Calculated properties

Task: estimate the GFN1-xTB (tight binding) result for GaAl2As3 (P3m1) (+0.8% biaxial strain in the (11-20) plane).
Answer: volume 22.7 Å³/atom

Task: estimate the MACE-MPA-0 (machine-learned potential) result for Sc₂CuAg (P4/mmm, tetragonal).
Answer: volume 18.9 Å³/atom

Task: estimate the LAK result for Y₃MoRu₄ (P4/mmm, tetragonal).
Answer: volume 19.3 Å³/atom

Q: What does MS-PBEl give for Cd₂SeTe (P4/nmm, tetragonal)?
A: The volume is 25.8 Å³/atom.

Q: What does PET-OMat-S (machine-learned potential) give for Sc2ZnO4 (R3m) (at 4 GPa)?
A: The volume is 12.3 Å³/atom.

Task: estimate the PBEsol result for RbKO₂ (C2/c, monoclinic) (+2.25% uniaxial strain along [001]).
Answer: volume 20.2 Å³/atom

Task: estimate the PET-OMAD-S (machine-learned potential) result for SrPt₃Ga₄ (P4/mmm, tetragonal).
Answer: volume 18.8 Å³/atom

Q: What does PBEsol give for SrCaHf₂N₄ (P4mm, tetragonal)?
A: The volume is 15.9 Å³/atom.

Q: What does HISS give for LaPtGa₃ (Fmm2, orthorhombic)?
A: The volume is 20.0 Å³/atom.

Q: What does r²SCAN give for Ta₂AgAl (I4/mmm, tetragonal)?
A: The volume is 16.9 Å³/atom.

Task: estimate the PBEsol result for copper indium sulfide (C2/m, monoclinic).
Answer: volume 22.5 Å³/atom
When CuInS2 (I-42d) is measured, the volume is 21.22 Å³/atom (diffraction).

Task: estimate the PET-OMat-S (machine-learned potential) result for GdCu₂In (Fm3̄m, cubic).
Answer: volume 18.5 Å³/atom
Experiment gives GdCu2In (Fm-3m) a volume of 18.31 Å³/atom (diffraction).

Task: estimate the SCAN+rVV10 result for SnWMoS6 (Cm) (+1% uniaxial strain along [010]).
Answer: volume 19.9 Å³/atom

Q: What does HSE06 give for CdHgZn5O7 (R3m)?
A: The volume is 13.2 Å³/atom.

Task: estimate the r²SCAN result for HfPbO₄ (Cmmm, orthorhombic).
Answer: volume 13.2 Å³/atom

Task: estimate the optB88-vdW result for Cd6HfO8 (Fm-3m).
Answer: volume 14.2 Å³/atom

Task: estimate the HSEsol+SOC result for Ga₂Al₄N₅P (P3m1, trigonal) (+1.5% biaxial strain in the (11-20) plane).
Answer: volume 12.1 Å³/atom

Task: estimate the rev-vdW-DF2 result for 2H-tungsten diselenide (P6₃/mmc, hexagonal) (at 0.5 GPa).
Answer: volume 20.4 Å³/atom
As measured, WSe2 (P63/mmc) at ambient pressure has a volume of 20.15 Å³/atom (diffraction).

Q: What does r²SCAN give for CdIn₂SiO₆ (R3̄, rhombohedral)?
A: The volume is 11.4 Å³/atom.

Task: estimate the r²SCAN result for Zn₂HfO₄ (Pbam, orthorhombic).
Answer: volume 11.7 Å³/atom

Q: What does r²SCAN give for BaLaTe₂ (R3̄m, rhombohedral)?
A: The volume is 38.3 Å³/atom.

Q: What does BEEF-vdW give for Ag5Y (P4/mmm)?
A: The volume is 20.6 Å³/atom.

Task: estimate the EAM (force field) result for TiW2 (P-3m1).
Answer: volume 16.6 Å³/atom

Q: What does PET-OMat-S (machine-learned potential) give for LiMgAs (F4̄3m, cubic)?
A: The volume is 19.9 Å³/atom.

Task: estimate the r²SCAN result for AgCd₂InS₄ (I4̄2m, tetragonal) (-3% biaxial strain in the (001) plane).
Answer: volume 24.6 Å³/atom

Q: What does BLYP give for cuprous aluminate (I4̄2d, tetragonal)?
A: The volume is 11.7 Å³/atom.
In experiments on CuAlO2 (R-3m), the volume is 10.04 Å³/atom (diffraction).

Q: What does LDA give for Zn₂SnSiAs₄ (I4̄2m, tetragonal)?
A: The volume is 22.6 Å³/atom.

Q: What does PBEsol give for ScPtPdZn (I-4m2)?
A: The volume is 15.3 Å³/atom.

Q: What does PBEsol give for Ta₂GaC (R3m, rhombohedral)?
A: The volume is 14.0 Å³/atom.

Q: What does PBE0 give for CsTlLi₂Sn₂S₄ (Cm, monoclinic) (remark: doubtful: it relaxed to a cell whose proportions differ from the given one's by over 8%)?
A: The volume is 28.9 Å³/atom.

Task: estimate the LDA result for K2PbSe2O8 (R-3m).
Answer: volume 14.4 Å³/atom

Q: What does HISS give for Zr2PdBi3 (P-4m2)?
A: The volume is 23.8 Å³/atom.